compound	symmetry	theory	bulk modulus B [GPa]	lab value
BaSrHgGe	Imma	DFT-r2SCAN	32	-
HfZrOs2	P4/mmm	DFT-r2SCAN	227	-
Fe3Co3Ni2	R-3m	DFT-r2SCAN	196	-
Mg2TiCl6	P-31m	r2SCAN+U+rVV10	23	-
Mo3N4	Pnnm	DFT-PBEsol	293	-
CoAlSi	F-43m	DFT-r2SCAN	160	-
NaSmW2O8	I-4	r2SCAN+rVV10	87	-
CdGeAs2	Pna21	r2SCAN+rVV10	64	CdGeAs2 (I-42d): bulk modulus 69.9 GPa (from the measured elastic constants of Hailing et al. 1982)
In3As2P	Cmc21	r2SCAN+rVV10	63	-
2H-MoS2	-	r2SCAN+rVV10	58	bulk modulus 53.4 GPa (powder, energy-dispersive synchrotron XRD in a diamond anvil cell)
SrSiO3	P-1	DFT-r2SCAN	74	SrSiO3 (Pm-3m): bulk modulus 211 GPa (diamond-anvil cell P-V data)
Hf2Ti3GeO12	Pc	DFT-r2SCAN	193	-
GdTiTaO6	Pna21	r2SCAN+U	191	-
Be2AuAlO4	P-3m1	DFT-r2SCAN	211	-
LiSr4B3P6	Im-3m	DFT-r2SCAN	39	-
W4Re2C5	R3m	DFT-r2SCAN	404	-
Hf4AsN4Br2	R-3m	r2SCAN+D4	71	-
Mn3GaO6	Ia-3	DFT-r2SCAN	194	-
Be4AlSbTe4	R3m	r2SCAN+rVV10	58	-
Sc3HfTc2Al2	Pn-3m	DFT-r2SCAN	127	-
B4CN2	Imma	DFT-r2SCAN	328	-
LiCu3Ti2O6	C2/m	r2SCAN+U	125	-
Mg4Ni6Ge2O12(AsO4)	Cm	DFT-r2SCAN	172	-
ordered Ba0.5Sr0.5Si2	P-3m1	DFT-r2SCAN	57	-